DFT results

Formula & Symmetry & Case & Functional & Remark & Result & experimental value \\
\hline
3C-SiC & F-43m & +3% biaxial strain in the (001) plane & PET-OMat-S (machine-learned potential) & without LO-TO splitting & highest zone-center phonon 742 cm-1 & unstrained SiC (3C (zinc blende), F-43m): highest zone-centre phonon 797.5 cm⁻¹ (292 K, FTIR reflectance) \\
SnSi5C6 & C2 & +2.4% biaxial strain in the (100) plane & r²SCAN & doubtful & electron effective mass 0.29 m_e & - \\
PbSb2O6-type SrSb2O6 & P-31m & -1% uniaxial strain along [0001] & PBE+D3(BJ) & - & computed band gap 2.36 eV & unstrained SrSb2O6 (P-31m): band gap 5.0 eV (powder, optical) \\
ordered Cd0.5Zn0.5Se & R3m & - & PBEsol & - & lowest optical phonon at the zone centre (negative if imaginary) 39.95 cm⁻¹ & - \\
TiSmO2S & P4/mmm & - & PBE & - & density 5.723 g/cm³; mean distance to the nearest neighbour 2.234 Å; lattice constant a 3.962 Å; lattice constant c 4.849 Å; mean distance from the Sm site to its 12 nearest neighbours 3.021 Å & - \\
HgSnSeTe & Pmm2 & uniaxial strain ∥ [010]: +4.5%, transverse dimensions constant & r²SCAN & doubtful & shortest distance from Se to its first shell of neighbours 2.691 Å & - \\
tungsten molybdenum oxide (W2MoO9) & Cmmm & - & PET-OMat-S (machine-learned potential) & - & volume 15.5 Å³/atom & - \\
ordered W0.5Mo0.5S2 & P2/m & - & GFN1-xTB (tight binding) & - & volume 17.1 Å³/atom & - \\
ordered Hf0.25Zr0.75N & P-6m2 & - & LDA & doubtful: the k-mesh, or the interpolation on it, may be too coarse & density of states within about 0.2 eV of the Fermi level 0.283 states/eV per atom & - \\
In3AlNSb3 & R3m & under biaxial strain of +2.4% in the (0001) plane, other dimensions fixed & PBEsol & - & mean distance to the nearest neighbour 2.354 Å; shortest distance from In to its first shell of neighbours 2.300 Å; longest distance from In to its first shell of neighbours 2.300 Å & - \\
TaNbO5 & C2/m & -3.6% uniaxial strain along [010] & PBEsol & - & computed band gap 2.12 eV & - \\
intermetallic Hf2Zn & I4/mmm & - & PET-MAD-S 1.6 (machine-learned potential) & - & bulk modulus 105 GPa & - \\
ordered Ga0.5Al0.5N & P3m1 & uniaxial [0001] strain of -1.5% & PBE & - & lattice constant a 3.181 Å; lattice constant c 20.25 Å; density 4.667 g/cm³; mean distance to the nearest neighbour 1.915 Å; shortest distance from Ga to its first shell of neighbours 1.944 Å; longest distance from Ga to its first shell of neighbours 1.972 Å & - \\
molybdenum rhenium sulfide (MoReS4) & - & freestanding sheet, biaxial strain ε∥ = +0.8% & WC & - & computed band gap 0.00 eV & - \\
In2SbBi & P4mm & - & PBE+D3(BJ) & - & lattice constant a 4.856 Å; lattice constant c 4.812 Å; density 8.201 g/cm³; mean distance to the nearest neighbour 3.051 Å; shortest distance from Sb to its first shell of neighbours 3.037 Å; longest distance from Sb to its first shell of neighbours 3.037 Å & - \\
CoAgCu & P3m1 & -4.5% biaxial strain in the (0001) plane, other dimensions held & PBE & - & magnetic moment 0.00 μB/atom & - \\
Pb3ZnS2Se2 & Cm & - & LDA & doubtful: it includes the strain energy of another functional's geometry & formation energy -0.42 eV/atom & - \\
CO2 & R32 & - & PBE & - & density 2.592 g/cm³; mean distance to the nearest neighbour 1.397 Å; lattice constant a 6.646 Å; lattice constant c 6.635 Å; mean distance from the C site to its 4 nearest neighbours 1.400 Å & CO2 (solid, Pa-3): density 1.56 g/cm³ (solid) \\
GaAl2In3Cu6O12 & P-31m & +1% (0001) biaxial strain & PET-OMat-S (machine-learned potential) & - & volume 12.6 Å³/atom & - \\
Sc2Ge2Se5 & P-3m1 & - & optB88-vdW & doubtful & electron effective mass 1.50 m_e & - \\
ordered Sn0.5Ge0.5S & - & freestanding sheet, +0.75% in-plane uniaxial strain perpendicular to the shortest lattice vector & rev-vdW-DF2 & - & electron affinity 4.03 eV & - \\
ZnPb2S2Se & Cm & - & HSE06@PBE & - & computed band gap 1.21 eV & - \\
cobalt nickel silicide (CoNiSi4) & P4/mmm & -4.5% (001) biaxial strain & SevenNet-0 (machine-learned potential) & - & lowest optical phonon at the zone centre (negative if imaginary) 127.0 cm⁻¹ & - \\
intermetallic TaWNi6 & P-6m2 & - & PET-OMat-S (machine-learned potential) & - & shear modulus (Hill average) 93.62 GPa; Young's modulus (Hill average) 248.0 GPa; elastic constant C11 388.3 GPa; elastic constant C12 190.8 GPa; elastic constant C13 143.8 GPa; elastic constant C33 390.1 GPa & - \\
ordered Ba0.5Sr0.5Hf0.5Zr0.5O3 & F-43m & -2% (001) biaxial strain & SevenNet-l3i5 (machine-learned potential) & - & volume 14.4 Å³/atom & - \\
indium gallium oxide (InGaO3) & R32 & - & SevenNet-l3i5 (machine-learned potential) & - & volume 11.6 Å³/atom & InGaO3 (P63/mmc): volume 11.42 Å³/atom (diffraction) \\
Al3P2As & Cm & - & PBE0 & - & computed band gap 2.84 eV & - \\
PbHfSi2O8 & I-4m2 & - & HSE06@PBE & - & computed smallest direct gap 2.677 eV & - \\
HfZrGe2O8 & I-4 & - & PBE & - & electron effective mass 0.78 m_e & - \\
beta-Sn & I41/amd & +2% (001) biaxial strain & PBE & - & strain normal to the (001) plane -1.373 % & - \\
gallium aluminum phosphide (Ga2AlP3) & Cmc21 & under biaxial strain of +2.4% in the (100) plane, other dimensions fixed & PBEsol & - & hole mass (harmonic mean over directions) 0.281 m_e; energy relative to the unstrained cell 14.05 meV/atom; mean in-plane stress, positive in tension 4.552 GPa & - \\
barium strontium titanium oxide (Ba2SrTi3O9) & Pmm2 & uniaxial [010] strain of -1% & PBE & - & lattice constant a 3.970 Å; lattice constant b 11.77 Å; lattice constant c 4.169 Å; density 5.537 g/cm³; mean distance to the nearest neighbour 2.070 Å; shortest distance from Ba to its first shell of neighbours 2.792 Å & - \\